DFT results

Q: What does r²SCAN+rVV10 give for Bi8AuAsCl9 (P2_1/c)?
A: The computed band gap is 1.53 eV.

Q: What does hybrid DFT (HSE06) give for Na3WN3 (Cc)?
A: The computed band gap is 2.85 eV.

Task: estimate the hybrid DFT (HSE06) result for RbTcHCl6 (P1).
Answer: computed band gap 2.87 eV

Task: estimate the hybrid DFT (HSE06) result for Na2PbTeSe (Cmcm).
Answer: computed band gap 0.92 eV

Task: estimate the hybrid DFT (HSE06) result for AgInPoSe (I2_12_12_1).
Answer: computed band gap 0.46 eV

Q: What does r²SCAN+U give for AlNbVO6 (P42nm)?
A: The computed band gap is 1.50 eV.

Task: estimate the hybrid DFT (HSE06) result for K2MgZn3F12 (R-3m).
Answer: computed band gap 0.00 eV

When MnSiN2 (Pna21) is measured, the band gap is 3.5 eV (powder, diffuse reflectance).
Task: estimate the hybrid DFT (HSE06) result for MnSiN2 (Pna2_1).
Answer: computed band gap 3.87 eV

Q: What does hybrid DFT (HSE06) give for K2SmTbO4 (P2/m) (remark: 4f levels left out)?
A: The computed band gap is 5.34 eV.

Q: What does hybrid DFT (HSE06) give for Ga2SnO4 (Ama2)?
A: The computed band gap is 4.17 eV.

Q: What does hybrid DFT (HSE06) give for YbPo (Fm-3m)?
A: The computed band gap is 1.13 eV.

Q: What does hybrid DFT (HSE06) give for Cs3InU3S8 (R-3m)?
A: The computed band gap is 0.00 eV.

Q: What does hybrid DFT (HSE06) give for Rb2HfS3 (Cmcm)?
A: The computed band gap is 2.83 eV.

Task: estimate the hybrid DFT (HSE06) result for RbKTl2I4 (P2/m).
Answer: computed band gap 3.76 eV

Task: estimate the hybrid DFT (HSE06) result for CuAs2 (P2_1/c).
Answer: computed band gap 1.08 eV

Q: What does hybrid DFT (HSE06) give for K2MnHf2Se6 (C2/m)?
A: The computed band gap is 2.04 eV.

Task: estimate the DFT (r2SCAN) result for Ti2Mn2Rh2GeSi (P-4m2).
Answer: computed band gap 0.53 eV

Task: estimate the hybrid DFT (HSE06) result for BaSrCaBr6 (P-31c).
Answer: computed band gap 5.82 eV

Q: What does hybrid DFT (HSE06) give for KCaInCl6 (P-31c)?
A: The computed band gap is 5.36 eV.

Task: estimate the DFT (r2SCAN) result for Tl2CeOs3O12 (R-3m).
Answer: computed band gap 0.00 eV

Q: What does hybrid DFT (HSE06) give for In2O(AsO4) (P-1)?
A: The computed band gap is 2.85 eV.

Task: estimate the DFT (r2SCAN) result for Ba2CuGa (P2_1/m).
Answer: computed band gap 0.00 eV

Q: What does r²SCAN+rVV10 give for C13H18N8 (P-1)?
A: The computed band gap is 3.22 eV.

Task: estimate the hybrid DFT (HSE06) result for RbNa(BF4)2 (R-3m).
Answer: computed band gap 10.54 eV

Task: estimate the r²SCAN+U result for Tl2Pu2Cl7 (Cmmm).
Answer: computed band gap 0.00 eV

Task: estimate the hybrid DFT (HSE06) result for Ni(N2H4)3(NO3)2 (P-3c1).
Answer: computed band gap 4.39 eV

Q: What does hybrid DFT (HSE06) give for Na2N2F (R-3m)?
A: The computed band gap is 0.00 eV.

Task: estimate the hybrid DFT (HSE06) result for Pb2SnAs2S6 (P-3).
Answer: computed band gap 1.28 eV

Task: estimate the r²SCAN+rVV10 result for C3H8Cl5N2NaO2Os (P-1).
Answer: computed band gap 0.63 eV

Q: What does DFT (r2SCAN) give for LaFeC2 (Amm2)?
A: The computed band gap is 0.00 eV.

Task: estimate the hybrid DFT (HSE06) result for PbEu2I6 (R-3m).
Answer: computed band gap 2.25 eV

Q: What does hybrid DFT (HSE06) give for ScPSe3S (P-1)?
A: The computed band gap is 2.06 eV.